First-principles data

hexagonal La2O3 (P-3m1)
functional: PBE+D3(BJ)
calculated band gap: 3.8 eV
experiment: band gap = 6.0 eV (approximate)

cubic O3 Pb1 Ti1 (Pm-3m), using the PbHfO3 cell parameters
functional: GW (G₀W₀@PBEsol)
calculated band gap: 2.6 eV

orthorhombic Au2 O4 Rb1 Tl1 (Amm2)
functional: LDA
remark: doubtful: it relaxed to a cell whose proportions differ from the given one's by over 8%
calculated band gap: 0.9 eV

trigonal Hf1 N2 W1 (P-3m1)
functional: HSE06
calculated band gap: 0.0 eV

rhombohedral Al1 Ga3 O6 (R3), uniaxial strain ∥ [11-20]: +3.6%
functional: HSE06@PBE
calculated band gap: 4.8 eV
experiment: Al0.5Ga1.5O3 (alloy, monoclinic beta, C2/m): band gap = 5.15 eV (film, XPS energy loss onset)

Mg6CdZnO8 (P2/m), +1.5% biaxial strain in the (010) plane
functional: HSE06@PBE
calculated band gap: 4.2 eV

Al6PAs3Sb2 (Pmm2)
functional: r2SCAN+rVV10
calculated band gap: 1.1 eV

cubic Cl1 O4 Rb1 (F-43m), (001) plane strained biaxially by +2.4%
functional: GW (G₀W₀@PBE)
calculated band gap: 8.4 eV

trigonal Mn1 N2 Sn1 (P3m1)
functional: LDA
calculated band gap: 0.0 eV

CePbGa2O6 (R32), -2.25% uniaxial strain along [0001]
functional: HSE06
calculated band gap: 1.4 eV

Pb3Ti2SnO9 (P4mm)
functional: HSE03
calculated band gap: 2.6 eV

trigonal Al5 Ga1 P6 (P31m), (0001) plane strained biaxially by +1.6%
functional: PBEsol
calculated band gap: 1.6 eV

rhombohedral Bi1 Cs1 F4 (R-3m), at 1.5 GPa
functional: PBEsol
calculated band gap: 4.6 eV

monoclinic Ag1 In1 (C2/m), (001) plane strained biaxially by -2.4%
functional: PBEsol
calculated band gap: 0.0 eV

tetragonal Lu1 Na1 S1 Se1 (I4_1md), uniaxial strain ∥ [110]: +1%
functional: PBE+D3
calculated band gap: 2.0 eV

orthorhombic Ca1 O6 Sr1 Ti2 (Amm2)
functional: TPSS
calculated band gap: 2.1 eV

Ba4ZrTiSn2O12 (I4/mmm), +1% biaxial strain in the (100) plane
functional: PBEsol
calculated band gap: 1.9 eV

tetragonal Ge3 Pb1 (P-4m2), using the SnGe3 cell parameters
functional: PBEsol+SOC
calculated band gap: 0.0 eV

trigonal C5 Ge3 Hf2 Si6 (P3m1)
functional: LDA
calculated band gap: 0.0 eV

orthorhombic Ba2 O6 Sn1 Ti1 (Amm2), using the Pb2SnTiO6 cell parameters
functional: PW91
calculated band gap: 2.2 eV

trigonal Ba1 C1 O1 Sn1 (P3m1), at 2 GPa
functional: LDA
calculated band gap: 0.2 eV

tetragonal N8 Si5 Ti1 (I-4), at 9 GPa
functional: PBE
calculated band gap: 2.9 eV

tetragonal Co3 Fe4 Pd1 (P4/mmm), ordered, space group P4/mmm, 33% unlike pairs
functional: PBEsol
calculated band gap: 0.0 eV

Sr2ZrTiO6 (Pmm2)
functional: LDA
calculated band gap: 2.4 eV

trigonal Mo2 Se1 Te3 (P3m1)
functional: LDA
calculated band gap: 0.4 eV

TiBr2, sheet, +1.2% uniaxial strain along a shortest lattice vector
functional: PBEsol
calculated band gap: 0.2 eV

AsSbSeTe2, sheet
functional: HSE06
calculated band gap: 0.8 eV

anhydrite (CaSO4) (Cmcm)
functional: HSE06@PBE
calculated band gap: 8.1 eV

ε-FeSi (P2_13), at 2 GPa
functional: HSE06
remark: doubtful: the step to a band edge, which was taken from another method's bands, may not hold here
calculated band gap: 1.4 eV
experiment: FeSi (ε, B20, P213) at ambient pressure: band gap = 0.06 eV

cubic perovskite CsSnF3
functional: HSE06
calculated band gap: 2.3 eV

beta′-AgZn (Pm-3m), uniaxial strain ∥ [111]: +1%
functional: r2SCAN+D3(BJ)
calculated band gap: 0.0 eV
experiment: unstrained AgZn (phase not stated): band gap = 0 eV (metallic, no gap)

monoclinic C5 Ge5 Si6 (Cm), at 12 GPa
functional: PBE
calculated band gap: 0.0 eV